DFT results

H4P3Ra4Sb (R3m) / HSE / calculated lowest direct bandgap 1.424 eV / direction-averaged hole mass mh (harmonic mean) 0.313 m_0
LuPPt (P-6m2) / r²SCAN / ΔEf -1.43 eV per atom
CdGe3I8 (R-3m) / TPSS (remark: doubtful: it includes the strain energy of another functional's geometry) / ΔH_mix relative to GeI2 (R-3m) and CdI2 (R-3m) 3.613 meV per atom
Li2S3Si (Cmc2_1) / r²SCAN / ΔEf -1.23 eV per atom
CdZn4Se2Te3 (R3m), +2% uniaxial strain along [1-100] / HISS+SOC / calculated lowest direct bandgap 1.165 eV / energy relative to the unstrained structure 2.218 meV per atom / applied uniaxial stress (σ > 0 for tension) 1.307 GPa
Hf4CuGeC2 (P-6m2) / PET-OMAD-S (machine-learned potential) (remark: without LO-TO splitting) / highest phonon wavenumber at q = 0 (without LO–TO splitting) 584 1/cm
NiScSn (F-43m) / GGA-PBEsol / density of states within about 0.2 eV of the Fermi energy 1.059 states/eV per atom / ⟨vF⟩ 2.853 10⁵ m/s / modulus of rigidity (Hill average) 45.36 GPa / E_Hill 119.1 GPa / c11 189.0 GPa / c12 64.17 GPa
WZ indium arsenide, +2% uniaxial strain along [11-20] / r2SCAN+D3(BJ)-ATM+SOC / energy relative to the unstrained structure 2.659 meV per atom / applied uniaxial stress (σ > 0 for tension) 1.496 GPa
Al2CdGaZn (I4mm) / HSE (remark: doubtful: it includes the strain energy of another functional's geometry) / ΔEf 0.08 eV per atom
AuGa6La (P4/mmm), at 10 GPa / HSE / density of states within about 0.2 eV of the Fermi energy 0.180 states/eV per atom
Al2BiLaO6 (Imm2) / HSE (remark: doubtful: the result may owe much to the strain of another method's geometry) / calculated lowest direct bandgap 4.925 eV
MgPtPd2 (P4/mmm) / GGA-PBEsol (remark: without LO-TO splitting) / highest phonon wavenumber at q = 0 (without LO–TO splitting) 273 1/cm
Al2ILiS3 (Cm) / GGA-PBEsol (remark: without LO-TO splitting) / highest phonon wavenumber at q = 0 (without LO–TO splitting) 461 1/cm
hexagonal gadolinium oxide / HISS / magnetic moment per atom 2.80 Bohr magnetons per atom
CsCuS (Cmcm), -1.2% uniaxial strain along [010] / GGA-PBEsol (remark: without LO-TO splitting) / highest phonon wavenumber at q = 0 (without LO–TO splitting) 433 1/cm
AgO4SbZn (I-4), on the lattice of AgZnPO4 / v2-sregTM / calculated band gap 0.20 eV
beryllium telluride (BeTe) (F-43m), +2.25% shear strain between [110] and [001] / HSE / calculated lowest direct bandgap 4.236 eV; vs measured: unstrained BeTe (zinc blende, F-43m): smallest direct gap 4.1 eV (300 K, optical reflection)
AlGaNSb (Pmc2_1) / GGA-PBEsol (remark: without LO-TO splitting) / highest phonon wavenumber at q = 0 (without LO–TO splitting) 719 1/cm
CGeSi3Sn5 (Cm), -1.5% biaxial strain in the (001) plane / r²SCAN (remark: without LO-TO splitting) / highest phonon wavenumber at q = 0 (without LO–TO splitting) 554 1/cm
AlNiP (P-6m2) / r²SCAN / lowest optical phonon frequency at Γ (imaginary shown as negative) 121.0 1/cm
ordered ZnSnSb0.5P1.5 (C2) / r²SCAN / V/N 24.6 Å^3/atom
Al2AsO8P (Cmmm) / r²SCAN (remark: without LO-TO splitting) / highest phonon wavenumber at q = 0 (without LO–TO splitting) 894 1/cm
K2SSbScTe3 (Pm), +2.4% uniaxial strain along [001], other dimensions held / GGA-PBEsol / static εr 22.3
cadmium silicon phosphide chalcopyrite / BLYP / lowest optical phonon frequency at Γ (imaginary shown as negative) 69.95 1/cm
Lu3ZrO (Pm-3m) / HSE (remark: doubtful: it includes the strain energy of another functional's geometry) / ΔEf -1.03 eV per atom
ordered In0.75Al0.25P0.75As0.25 (Cm) / MACE-MPA-0 (machine-learned potential) / ΔEf -0.31 eV per atom
Bi2Cs2K2Zn (R-3m) / SevenNet-0 (machine-learned potential) / B0 7 GPa
chromium disilicide (CrSi2) (Fddd), +3% biaxial strain in the (001) plane / GAM (remark: without LO-TO splitting) / highest phonon wavenumber at q = 0 (without LO–TO splitting) 568 1/cm; vs measured: unstrained CrSi2 (P6422): highest zone-centre phonon 456 cm⁻¹ (single crystal, 295 K, circularly polarised Raman)
Tl2CdPbBr6 (R3), on the lattice of Tl2SrPbBr6 / r²SCAN / calculated band gap 2.67 eV
silver indium selenide (AgInSe2) (R-3m), +0.75% biaxial strain in the (11-20) plane / r²SCAN / εzz (z normal to the (11-20) plane) -0.607 %
CSn5 (P-6m2) / PET-OMAD-S (machine-learned potential) (remark: without LO-TO splitting) / highest phonon wavenumber at q = 0 (without LO–TO splitting) 491 1/cm
GaAl5P5Sb (P3m1) / PET-OMat-S (machine-learned potential) / modulus of rigidity (Hill average) 40.64 GPa / E_Hill 102.6 GPa / c11 128.5 GPa / c12 44.89 GPa / c13 38.21 GPa / c33 149.8 GPa